First-principles data

| crystal | symmetry | theory | result | lab value |
|---|---|---|---|---|
| Pb2CdWO6 | R3 | HSE06 | volume 14.3 Å³ per atom | - |
| Li2Mg2O(O2)2 | P-3m1 | r²SCAN+rVV10 | theoretical density 2.86 g/cm3; formation energy with respect to competing phases 165 meV per atom; cohesive energy Ec 4.23 eV per atom | - |
| CsPbBiS3 | P3m1 | r²SCAN+rVV10 | lowest optical phonon frequency ω_opt(Γ) 35 cm^-1; ω_max(Γ) with LO–TO splitting 260 cm^-1; mean wavenumber of the polar vibrational modes 61 cm^-1 | - |
| AgI | F-43m | r²SCAN | ε_inf 4.71 | electronic permittivity 4.9 (zincblende) |
| Li5Sb | P6/mmm | r²SCAN | enthalpy of formation -0.47 eV per atom | - |
| β′-AgZn | Pm-3m | isotropic Eliashberg theory in r²SCAN | superconducting transition temperature from isotropic Eliashberg theory 0.1 K | - |
| InGaS3 | R3m | optB86b-vdW | enthalpy of formation -0.65 eV per atom | - |
| Ti2PoO6 | P-31m | r²SCAN | net spin moment 0.00 Bohr magnetons per atom | - |
| RbVB2O6 | Cc | LDA | theoretical density 3.47 g/cm3 | - |
| TiNiSb | F-43m | r²SCAN | volume 17.2 Å³ per atom | volume 16.87 Å³/atom (diffraction) |
| InGaS2 | R3m | r²SCAN+rVV10 | theoretical density 4.33 g/cm3; formation energy with respect to competing phases 44 meV per atom; cohesive energy Ec 3.65 eV per atom | - |
| AuSiSb | Cc | r²SCAN+D4 | calculated bandgap 0.27 eV | - |
| K6NaAuSe3 | P63mc | r²SCAN+rVV10 | net spin moment 0.00 Bohr magnetons per atom | - |
| SrNb2O6 | C2/m | r²SCAN | theoretical density 4.63 g/cm3; formation energy with respect to competing phases 23 meV per atom; cohesive energy Ec 6.63 eV per atom | SrNb2O6 (P21/c): density 5.174 g/cm³ (from XRD lattice parameters) |
| NaTlBa2Te4 | I-42m | r²SCAN+rVV10 | theoretical density 6.07 g/cm3; formation energy with respect to competing phases 42 meV per atom; cohesive energy Ec 3.54 eV per atom | - |
| EuAg4Sb2 | R-3m | r²SCAN | theoretical density 8.62 g/cm3; formation energy with respect to competing phases 4 meV per atom; cohesive energy Ec 3.05 eV per atom; N(EF) 0.24 per eV per atom | - |